Computed values

Formula  Symmetry  Case  lab value  Theory  Remark  Result
Ba2CeO6Sn  Fm-3m  -  -  HSE06  -  theoretical Eg 4.44 eV
Sc2ZnSb4  P-4m2  +1.6% biaxial strain in the (001) plane  -  r²SCAN  -  cell volume per atom 24.6 A^3/atom
3R-S2W  R3m  -  smallest direct gap 2.06 eV (3R, 77 K, A exciton transition energy, exciton binding not added); S2W (single-layer 2H, P63/mmc): hole mass 0.45 m_e (monolayer, doped, 85 K, ARPES)  HSE06+D3  -  theoretical minimum direct band gap 2.427 eV; harmonic mean of the directional hole effective masses 0.652 m₀
Pt6Ag2Zn  Fmmm  +3.6% biaxial strain in the (001) plane  -  r²SCAN  -  longest Ag bond length in the first coordination shell 2.885 Å; strain along the (001) plane normal -5.015 %
HfSi3Ti2  C2  -  -  HSE12s+SOC  -  density of electronic states g(E) within roughly 0.4 eV on either side of the Fermi level 0.309 states/eV per atom
FeGa5Y  P4/mmm  -  -  PET-OMat-S (machine-learned potential)  -  cell volume per atom 17.6 A^3/atom
Al4CoNiPt2  P4mm  -  -  AM05  doubtful: it includes the strain energy of another functional's geometry  E_form -0.78 eV/atom
CuGePS  R3m  -  -  PET-OMAD-S (machine-learned potential)  -  frequency of the lowest Γ-point optical mode (negative values denote imaginary frequencies) 65.74 cm-1
KMgRbSnTe4  P4222  -  -  LDA  -  cell volume per atom 31.6 A^3/atom
Au2GeS2Se2Sr  P21212  54% unlike-species pairs, P21212 ordering  -  PBEsol  -  E_form -0.65 eV/atom
Sc2NbSbO8  Cmmm  on the lattice of Sc2BiSbO8  -  r²SCAN  -  bulk modulus 163 GPa
B2IrPdSc  I-4m2  using the ScIrCoB2 cell parameters  -  r²SCAN  -  bulk modulus 327 GPa
Ru3CoCu6Al2  Cm  -  -  PBEsol  -  density of electronic states g(E) within roughly 0.4 eV on either side of the Fermi level 0.701 states/eV per atom; spin polarisation in the vicinity of the Fermi level -21.19 %; maximum spin magnetic moment on a single atom 1.581 Bohr magnetons
ordered In0.25Ga0.75N  Pmm2  -  In0.25Ga0.75N (alloy, P63mc): band gap 2.55 eV (film, 105 nm, 295 K, optical transmission)  B3LYP  -  theoretical minimum direct band gap 2.401 eV
BaCu2EuF2Se2  P4mm  (001) plane strained biaxially by +2%, remaining dimensions unchanged  -  HSE06  -  magnetization M 0.88 μ_B/atom
Ag3CuIn4Te8  P-4  -  -  PBEsol  -  cell volume per atom 32.1 A^3/atom
FeMgSn  P4/nmm  parallel spins  -  TM  -  cell volume per atom 18.3 A^3/atom
Cd2HgTe3  P3m1  -  -  r²SCAN  -  VRH shear modulus G 13.98 GPa; Young's modulus (Voigt–Reuss–Hill average) 37.60 GPa; single-crystal elastic constant C11 63.41 GPa; single-crystal elastic constant C12 31.31 GPa; single-crystal elastic constant C13 26.97 GPa
Cl4Cu2Mg  Ama2  -  -  PET-OMat-S+D3(BJ) (machine-learned potential)  -  E_form -1.14 eV/atom
PbPt7  Fm-3m  -1% isotropic strain within the (110) plane  -  r²SCAN  -  cell volume per atom 16.2 A^3/atom
OY5  R-3m  -  -  r2SCAN+D3(BJ)-ATM  -  E_form -0.99 eV/atom
Na2Se  Pn-3m  -  -  r²SCAN  doubtful  harmonic mean of the directional hole effective masses 1.227 m₀
As3Ge2PZn2  C2  -  -  r²SCAN  -  harmonic mean of the directional hole effective masses 0.130 m₀
CuNb7  I4/mmm  -  -  r²SCAN  -  cell volume per atom 17.3 A^3/atom